LiNbN2 (Pnma, #62) was studied in DFT-HSE06, where its computed energy gap equals 1.92 eV.

BaSc7As4S4 (Pmmm, #47) was studied in DFT-r2SCAN, where its magnetization M equals 0.00 μB per atom.

Pb2NiF6 (I4/mmm) was studied in r2SCAN+U, where its magnetization M equals 0.00 μB per atom.

Within r2SCAN+rVV10, bismuth telluride (0001) (P-3c1, #165) is found to have a surface energy of 0.11 J/m².

Within HSE06 with spin-orbit coupling where it matters, at 300 K, Sc4Sn3O12 (P-1, #2) (carriers: electrons) is found to have a m*_DOS,e (HSE06) of 0.45 mₑ.

Within DFT-r2SCAN, SrZrN2 (P4/nmm, #129) is found to have a computed energy gap of 1.70 eV.

Within DFT-r2SCAN, IrPd8Au3Sb12 (2-1-12) (P-31m, #162) is found to have a surface energy of 0.61 J/m².

Ba24Zr2TaMoO32 (P4/mmm, #123) was studied in DFT-r2SCAN, where its density equals 5.71 g/cm^3, its decomposition energy (negative if stable) equals 73 meV/atom and its cohesive energy (E_coh) equals 5.62 eV/atom.

TlTaF6 (R-3, #148) was studied in DFT-r2SCAN, where its ⟨γ⟩_Wulff equals 0.12 J/m², its proportion of the equilibrium particle surface occupied by the dominant facet type equals 55 %, its flatness of the equilibrium crystal habit equals 1, its elongation of the equilibrium crystal shape equals 1.05, its sphericity (Wulff construction) equals 0.90 and its energy of formation for a particle 5 nanometres in size equals -3.193 eV/atom.

Na2BaTh2N4 (R-3m) was studied in r2SCAN+rVV10, where its volume per atom equals 17.5 Å^3/atom.

La4IrCu2Si3HCl (R3m) was studied in DFT-r2SCAN, where its magnetization M equals 0.00 μB per atom.

AgIr(SO4)2 (C2/m, #12) was studied in DFT-r2SCAN, where its magnetization M equals 0.00 μB per atom.

Within DFT-r2SCAN, Li2MgGa4Te8 (P1) is found to have a volume per atom of 31.3 Å^3/atom.

Ta6MoN7 (11-20) (P31, #144) was studied in DFT-r2SCAN, where its surface energy equals 2.85 J/m².

LaCd3PSe3 (R3m, #160) was studied in r2SCAN+rVV10, where its magnetization M equals 0.00 μB per atom.

indium(III) selenide (Fddd, #70) was studied in r2SCAN+rVV10, where its volume per atom equals 26.0 Å^3/atom. Experiment gives In2Se3 (R-3m) a volume of 27.85 Å³/atom (diffraction).